SevenNet-l3i5 (machine-learned potential) predicts that the (100) surface of Mo2N [Pmmn] (4.3 Å film) has a surface energy of 2.0 J/m2.
DFT (r2SCAN) predicts that Ge_P (site 4 of 5) in Al₄In₄P₅Sb₃ [Pm, No. 6] (1 in 10) has a lattice constant a of 8.456 Å, a lattice constant b of 4.122 Å, a lattice constant c of 12.65 Å, a mean distance from the doped site to its 4 nearest neighbours of 2.531 Å and a change in volume per atom of 0.405 %.
DFT (r2SCAN) predicts that Lu_Sr in strontium orthostannate [P4₂/ncm, No. 138] (1 in 8) has a substitution energy of 0.5 eV.
DFT (r2SCAN) gives a (112̄0)-oriented Al₃CoCu₂ surface [P3m1, No. 156] (8.2 Å film) a mean distance to the nearest neighbour of 2.432 Å, a distance between the film's outermost nuclei of 7.002 Å and a shortest distance between two atoms of 2.358 Å.
DFT (PBEsol) predicts that Li_Mg in magnesium oxalate [P2₁/c, No. 14] (1 in 4) has a net spin moment of the cell of 1 μB and a largest spin moment on one atom of 0.112 μB.
DFT (r2SCAN) gives BaLa₂MnS₅ [I4/mcm, No. 140] (remark: not the ground state) a largest spin moment on one atom of 4.115 μB. In experiments on it, the ordered moment is 4.21 μB (for Mn, 7 K, powder neutron diffraction).
r2SCAN+rVV10 gives Mg_Zn in Ba₂CoNZn [P4/mmm, No. 123] (1 in 6) a density of states within about 0.4 eV of the Fermi level of 0.594 states/eV per atom.
r2SCAN+rVV10 gives B₂Mg₃N₆Zn₃ [I4mm, No. 107] a theoretical band gap of 0.2 eV.
DFT (PBEsol) predicts that P_S (site 2 of 3) in Cd₃S₅Zn₂ [C2, No. 5] (20% P) has a theoretical widest gap near the Fermi level of 1.265 eV and a theoretical gap between filled and empty levels of 0.000 eV.
HISS gives Caᵢ⁰ in Ca₃In₈Mg₃ [C2/m, No. 12] (28-atom cell) a density of states within about 0.4 eV of the Fermi level of 0.307 states/eV per atom.
DFT-LDA predicts that Ni substituting for Sn in A15 Nb3Sn [Pm-3n] (1 in 8) (remark: doubtful: it includes the strain energy of another functional's geometry) has a substitution energy of 1.3 eV.
BEEF-vdW gives a (110)-oriented β-sodium borohydride surface [P4₂/nmc, No. 137] (9.0 Å film) a surface energy of 0.1 J/m2.